First-principles data

crystal & space group & case & functional & remark & result & experiment \\
\hline
In2S3 & R-3c & - & GW (G0W0 from PBEsol) & - & theoretical smallest direct gap 1.378 eV & In2S3 (β, I41/amd): smallest direct gap = 2.03 eV (300 K, optical) \\
Pt3NiSi4 & Pm & -2% biaxial strain in the (001) plane & PBEsol & - & longest distance from Ni to its first shell of neighbours 2.849 Å; strain normal to the (001) plane 2.100 % & - \\
cubic ScGe2TaO6 & Fm-3m, no. 225 & at 8 GPa & PW91 & - & volume 12 Å³/atom & - \\
SnCdZn4O6 & Cm & - & PBE & doubtful: the gap is so narrow that the bands may be inverted & hole mass (harmonic mean over directions) 1.783 m_e & - \\
AlAs & - & +1% biaxial strain in the (001) plane, other dimensions held & CHGNet 0.3.0 (machine-learned potential) & without LO-TO splitting & highest zone-center phonon 237 cm-1 & unstrained AlAs (zinc blende, F-43m): highest zone-centre phonon = 363 cm⁻¹ (Raman) \\
BaSrF4 & P4/nmm & +0.5% biaxial strain in the (001) plane & HSE06@PBE & - & theoretical band gap 8.8 eV & - \\
anatase-type SnO2 & - & - & PBEsol & - & electron effective mass 0.21 m_e & SnO2 (P42/mnm): electron mass = 0.3 m_e (density-of-states) \\
rhombohedral Zn5S3Se2 & R3m, no. 160 & at 3 GPa & PBEsol & - & change in volume -3.734 % & - \\